As measured, Co2B (I4/mcm) has an ordered moment of 0.76 μB (tetragonal I4/mcm, for Co, magnetization). When dicobalt boride (space group I4/mcm) is calculated with SOGGA11, the electronic DOS in a window of about ±0.4 eV centered on the Fermi energy is 1.151 states/eV per atom, the spin polarization near E_F is -43.40 % and the largest single-site spin moment (m_max) is 0.853 μ_B.
We ran DFT (r2SCAN) on the Cu_Mg[0] defect in MgLa2Cu2 (space group P4/mbm) (30-atom cell, from the pure elements) and found that its formation enthalpy is 0.59 eV.
We ran r2SCAN+rVV10 on the (11-20) MgLa2MnO6 surface (space group R-3) (5.5 Å film) (remark: doubtful: it includes the strain energy of another functional's geometry) and found that its γ_surf is 1.52 J m⁻².
We ran WC on Hf6PtBi (space group Pm-3) and found that its electronic DOS in a window of about ±0.4 eV centered on the Fermi energy is 0.879 states/eV per atom.
When NbPd (space group P4/mmm) is calculated with TASK, the electronic DOS in a window of about ±0.2 eV centered on the Fermi energy is 0.772 states/eV per atom and the average band velocity magnitude at E_F is 5.391 10⁵ m/s.
We ran OFR2 on the (110) surface of Ti4Al5 (space group I4/mmm) (18.3 Å film) and found that its electronic DOS in a window of about ±0.2 eV centered on the Fermi energy is 0.892 states/eV per atom.
When Zr4In2N (space group I41/amd) is calculated with hybrid DFT (HSE06) (remark: doubtful: it includes the strain energy of another functional's geometry), the formation energy from the elements is -0.80 eV atom⁻¹.
When the W_Ta defect in Ti3TaIn2C2 (space group P3m1) (1 in 4) is calculated with DFT (r2SCAN), the lattice constant a is 3.116 Å, the c is 14.24 Å, the avg. dopant–NN distance (3 neighbors) is 2.157 Å and the lattice volume change on a per-atom basis is -0.669 %.
When the Pb_In defect (site 1 of 5) in ordered BaIn3.5Al0.5 (space group C222) (1 in 21) is calculated with MVS, the electronic DOS in a window of about ±0.4 eV centered on the Fermi energy is 0.248 states/eV per atom.
When the Sb_Te[0] defect (site 1 of 3) in Sb2SeTe2 (space group P-1) (30-atom cell, from the pure elements) is calculated with rVV10, the formation enthalpy is 0.82 eV.
We ran hybrid DFT (HSE06) on the (010) surface of AgGaTe2 (space group P21/c) (8.2 Å film) and found that its EA is 3.67 eV.
When the Ni_Rh defect in HfRh2Ga (space group I4/mmm) (1 in 16) is calculated with DFT (r2SCAN), the ΔE_sub is 1.17 eV.
When Ir4MgZnAl2 (space group I4/mmm) is calculated with DFT (r2SCAN), the polycrystalline shear wave velocity is 2.966 km/s and the Θ_D (elastic) is 410.4 K.
We ran BEEF-vdW on Pt5Cu3 (space group R-3m) and found that its electronic DOS in a window of about ±0.4 eV centered on the Fermi energy is 0.784 states/eV per atom.
We ran DFT-PBEsol on KHSe3 (space group P-1) and found that its V/N is 25.5 Å³/atom.
We ran SCAN+rVV10 on the Br_i[0] defect in Na2CdSnBr6 (space group R3) (30-atom cell) and found that its net spin magnetic moment per cell is 0.998 μ_B and its largest single-site spin moment (m_max) is 0.287 μ_B.
When the V_Ag[0] defect in AgCuPS4 (space group I-4) (35-atom cell, from the pure elements) is calculated with SevenNet-l3i5 (machine-learned potential) (remark: doubtful: it relaxed to a cell whose proportions differ from the given one's by over 8%), the formation enthalpy is 0.99 eV.
We ran DFT-PBEsol on the C_i[0] defect in Hf2Pt9Pd (space group P4/mmm) (24-atom cell, from the pure elements) (remark: doubtful) and found that its formation enthalpy is 1.07 eV.
When Fe12CoGe3 (space group Pm-3m) is calculated with DFT (r2SCAN), the electronic DOS in a window of about ±0.4 eV centered on the Fermi energy is 0.678 states/eV per atom, the spin polarization near E_F is -46.65 % and the largest single-site spin moment (m_max) is 2.833 μ_B.
We ran DFT (r2SCAN) on Ge substituting for Ga (next to 4 As) in In2Ga2As3Sb (space group Pmm2) (1 in 8) (remark: doubtful: the k-mesh, or the interpolation on it, may be too coarse) and found that its ΔE_sub is 1.19 eV.
When the (11-20) Sc4GaGeC2 surface (space group P-6m2) (4.9 Å film) is calculated with HISS, the calculated energy gap is 0.00 eV.
When the P_S defect (1-fold site) in BiSbOS2 (space group P4/nmm) (12.5% P) is calculated with mTASK (remark: doubtful), the net spin magnetic moment per cell is 0.259 μ_B and the largest single-site spin moment (m_max) is 0.076 μ_B.
When the As_Ti defect in rock-salt titanium carbide (space group Fm-3m) (1 in 16) is calculated with hybrid DFT (HSE06), the electronic DOS in a window of about ±0.4 eV centered on the Fermi energy is 0.149 states/eV per atom.
We ran vdW-DF3-opt2 on YSc2InN (space group P4/mmm) (remark: doubtful: it includes the strain energy of another functional's geometry) and found that its energy relative to the composition-weighted average of Sc3InN and Y3InN in their Pm-3m forms is 28.87 meV per atom.
We ran DFT-PBEsol on the H_i[0] defect in chromium diarsenide (space group Pnn2) (36-atom cell) and found that its largest displacement of a host atom is 0.105 Å.
We ran EAM (force field) on Ta3W5 (space group R32) and found that its V/N is 17.3 Å³/atom.
We ran AM05 on HfTiMo2N2 (space group Pm) and found that its electronic DOS in a window of about ±0.4 eV centered on the Fermi energy is 0.464 states/eV per atom.
We ran DFT (r2SCAN) on Si substituting for As in Ga4NPAs2 (space group Amm2) (1 in 8) and found that its calculated E_LUMO − E_HOMO is 0.000 eV.
When Rb2HgGeSe4 (space group I-4) is calculated with PET-OMat-S (machine-learned potential) (remark: without LO-TO splitting), the highest optical phonon frequency at Γ is 251 cm^-1.
We ran DFT (LDA) on the Zn_In defect in MgCu4In (space group F-43m) (1 in 4) and found that its electronic DOS in a window of about ±0.4 eV centered on the Fermi energy is 0.389 states/eV per atom.
We ran AM05 on the Cu_Pd defect (12-fold site) in YPd5Si (space group P4/mmm) (1 in 20) and found that its electronic DOS in a window of about ±0.4 eV centered on the Fermi energy is 0.184 states/eV per atom.
When Ti2PSe2 (space group R-3m) is calculated with LDA (VWN), the electronic DOS in a window of about ±0.2 eV centered on the Fermi energy is 0.425 states/eV per atom.